We ran vdW-DF2 on half-Heusler LuPtBi (space group F-43m) and found that its volume per atom is 27.2 Å^3/atom.
When pyromorphite (Pb₅(PO₄)₃Cl) is calculated with r2SCAN+D4, the volume per atom is 15.2 Å^3/atom. Measurements on Pb5(PO4)3Cl (P63/m) find a volume of 15.09 Å³/atom (diffraction).
We ran vdW-DF-cx on tetragonal CsAuBr3 perovskite (space group I4/mmm) and found that its volume per atom is 33.1 Å^3/atom.
We ran PBE+D3 on Co2TiSi (space group Fm-3m) and found that its volume per atom is 11.5 Å^3/atom.
We ran DFT (PBE) on Ba2ZnSi2O7 (space group C2/c) and found that its volume per atom is 15.3 Å^3/atom. Experimentally, it has a volume of 14.81 Å³/atom (293 K, diffraction).
We ran DFT (PBEsol) on CaC₂ (space group I4/mmm) and found that its volume per atom is 15.4 Å^3/atom. Measurements on CaC2 (P-1) find a volume of 16.32 Å³/atom (diffraction).
When LaTe₃ (space group Cmcm) is calculated with RPBE (remark: it relaxed far from the starting structure), the volume per atom is 39.2 Å^3/atom.
When brown phase BaNd₂CuO₅ is calculated with r2SCAN+rVV10, the volume per atom is 14.4 Å^3/atom. When it is measured, the volume is 14.49 Å³/atom (diffraction).
We ran vdW-DF2 on LiSrAlF₆ (LiSAF) and found that its volume per atom is 13.4 Å^3/atom.
We ran DFT (LDA) on chalcopyrite TlCuSe₂ and found that its volume per atom is 24.2 Å^3/atom. Experimentally, TlCuSe2 (I-42d) has a volume of 24.81 Å³/atom (diffraction).
We ran DFT (LDA) on chromite (FeCr₂O₄) and found that its volume per atom is 9.6 Å^3/atom. Measurements on FeCr2O4 (Fd-3m) find a volume of 10.50 Å³/atom (diffraction).
When LiN₃ (space group C2/m) is calculated with revPBE, the volume per atom is 12.3 Å^3/atom.
When Ba2YCu4O8 (space group Cmmm) is calculated with r2SCAN0, the volume per atom is 13.4 Å^3/atom. Measurements on it find a volume of 13.42 Å³/atom (11 K, diffraction).
We ran revTPSS on Ta₂NiS₅ (space group Cmcm) and found that its volume per atom is 22.7 Å^3/atom.
When La₃CuO₂S₃ (space group Pnma) is calculated with r2SCAN0, the volume per atom is 19.3 Å^3/atom. When it is measured, the volume is 19.20 Å³/atom (diffraction).
We ran DFT (LDA) on CsYTe₃O₈ (space group R3̄) and found that its volume per atom is 16.3 Å^3/atom. In the lab, it shows a volume of 17.48 Å³/atom (298 K, diffraction).